Co2Ga2Se5 in P-3m1 (at 1.5 GPa) was studied in rVV10, where its spin polarization P close to the Fermi level equals 92.04 % and its highest spin moment of any atom equals 1.006 μB.
Within revTPSS, HFeOSe in Pm (biaxial ε∥ = -3%, (010) plane) (remark: doubtful) is found to have a spin polarization P close to the Fermi level of 17.26 %.
InCr4NiSe8 in F-43m (ε_[001] = +1.5%, uniaxial) was studied in r2SCAN meta-GGA, where its spin polarization P close to the Fermi level equals -60.96 %, its highest spin moment of any atom equals 3.075 μB and its σ (uniaxial, tension positive) equals 0.494 GPa.
Within r2SCAN meta-GGA, SnSiMn6Ge4 in P6/mmm is found to have a spin polarization P close to the Fermi level of -27.08 % and a highest spin moment of any atom of 2.403 μB.
Within r2SCAN meta-GGA, WTi3O8 in Immm is found to have a spin polarization P close to the Fermi level of 58.78 % and a highest spin moment of any atom of 0.917 μB.
Within DFT (PBEsol), Nd2Co2Al in Immm (remark: doubtful) is found to have a spin polarization P close to the Fermi level of 75.74 % and a highest spin moment of any atom of 3.034 μB.
CeRu2As2 in I4/mmm (biaxial ε∥ = -1%, (001) plane) was studied in DFT (PBEsol), where its spin polarization P close to the Fermi level equals 39.60 %, its highest spin moment of any atom equals 0.297 μB, its strain energy per atom equals 3.234 meV atom⁻¹ and its ⟨σ∥⟩ (tension positive) equals -2.800 GPa.
CoNiCl6 in P-31m (ε_[0001] = +2%, uniaxial) was studied in r2SCAN+rVV10, where its spin polarization P close to the Fermi level equals 98.81 % and its highest spin moment of any atom equals 1.038 μB.
Within DFT (PBEsol), CoNiAg2 in P-6m2 is found to have a spin polarization P close to the Fermi level of -61.45 %, a polycrystalline shear modulus in the Voigt-Reuss-Hill approximation of 57.21 GPa, an E_Hill of 153.2 GPa, a C11 of 263.1 GPa, a C12 of 142.0 GPa and a C13 of 92.89 GPa.
In experiments on unstrained FeGe2 (tetragonal Al2Cu type, I4/mcm), the ordered moment is 1.2 μB (for Fe). Within DFT (PBEsol), CuAl2-type FeGe2 (ε_[100] = +3%, uniaxial) is found to have a spin polarization P close to the Fermi level of -19.18 %, a highest spin moment of any atom of 1.237 μB, a strain energy per atom of 10.24 meV atom⁻¹ and a σ (uniaxial, tension positive) of 7.825 GPa.
Within HSE06 hybrid DFT, MnFe8Pt2Pd in Amm2 (shear strain of +6.75% between the [001] and [010] directions) (remark: not the ground state) is found to have a spin polarization P close to the Fermi level of -52.13 % and a highest spin moment of any atom of 4.097 μB.
Sc5Fe4Ga in P4/mmm was studied in r2SCAN meta-GGA, where its spin polarization P close to the Fermi level equals -50.46 % and its highest spin moment of any atom equals 2.568 μB.
Fe2Mo in P6_3/mmc was studied in DFT (PBEsol) (remark: doubtful), where its spin polarization P close to the Fermi level equals 9.72 % and its highest spin moment of any atom equals 1.020 μB.
Co3Ir4 in I4/mmm was studied in DFT (PBEsol), where its spin polarization P close to the Fermi level equals -12.68 % and its highest spin moment of any atom equals 1.482 μB.
Within r2SCAN meta-GGA, TiAlSe3 in Pnma is found to have a spin polarization P close to the Fermi level of 99.66 % and a highest spin moment of any atom of 0.937 μB.
Within r2SCAN+D3(BJ), VPt3Se6Te2 in P3m1 (ε_[11-20] = -1%, uniaxial) is found to have a spin polarization P close to the Fermi level of 44.34 %, a highest spin moment of any atom of 1.832 μB, a strain energy per atom of -2.795 meV atom⁻¹ and a σ (uniaxial, tension positive) of -0.474 GPa.
AgTlVF6 in F-43m was studied in r2SCAN meta-GGA, where its spin polarization P close to the Fermi level equals 100 % and its highest spin moment of any atom equals 1.021 μB.
Rb2MoWCl12 in R-3m was studied in DFT (PBEsol), where its spin polarization P close to the Fermi level equals 66.58 % and its highest spin moment of any atom equals 1.088 μB.
Within HSEsol, FeIn4 in Im-3m is found to have a spin polarization P close to the Fermi level of -15.17 % and a highest spin moment of any atom of 2.986 μB.
RbCuScF6 in P312 (on the lattice of RbCuAlF6) was studied in DFT (PBEsol), where its spin polarization P close to the Fermi level equals -100 % and its highest spin moment of any atom equals 0.742 μB.
Within r2SCAN meta-GGA, CsReCl6 in R-3m (at 2 GPa) is found to have a spin polarization P close to the Fermi level of 100 % and a highest spin moment of any atom of 1.670 μB.
Within r2SCAN meta-GGA, Ni4Au5 in I4/mmm (remark: doubtful) is found to have a spin polarization P close to the Fermi level of -63.43 %.
Within DFT (PBEsol), LaFe2Ga in P6_3/mmc (remark: doubtful) is found to have a spin polarization P close to the Fermi level of -20.77 %, a magnetocrystalline anisotropy energy (positive for an easy axis) of 0.238 meV atom⁻¹ and a uniaxial magnetocrystalline anisotropy constant Ku (positive for easy axis) of 2.074 MJ/m³.
Within revTPSS, cubic SrVO3 in Pm-3m (remark: doubtful: the k-mesh, or the interpolation on it, may be too coarse) is found to have a spin polarization P close to the Fermi level of 20.15 % and a highest spin moment of any atom of 0.352 μB.
Within r2SCAN meta-GGA, Cr4Co8Sn3Si in R-3m (remark: doubtful: the average over energy may be far from the value at the Fermi level itself, and can even change the other way) is found to have a spin polarization P close to the Fermi level of 70.00 %.
Within BEEF-vdW, TiCuAgF8 in P3m1 (at 12 GPa) is found to have a spin polarization P close to the Fermi level of -16.64 %.
Within r2SCAN+rVV10, Zr2ReTe6 in C2/m (remark: doubtful) is found to have a spin polarization P close to the Fermi level of -44.38 % and a highest spin moment of any atom of 1.445 μB.
Ce2Ir3PdSi4 in P-4m2 (at 10 GPa) was studied in r2SCAN meta-GGA, where its spin polarization P close to the Fermi level equals 29.07 % and its highest spin moment of any atom equals 0.556 μB.
Within SCAN+rVV10, NiAgF4 in C2/m (using the PdAgF4 cell parameters) is found to have a spin polarization P close to the Fermi level of 84.77 % and a highest spin moment of any atom of 1.663 μB.
Within r2SCAN meta-GGA, Sr2VNbO6 in C2/m (ferromagnetic) (remark: doubtful) is found to have a spin polarization P close to the Fermi level of 83.79 % and a highest spin moment of any atom of 1.579 μB.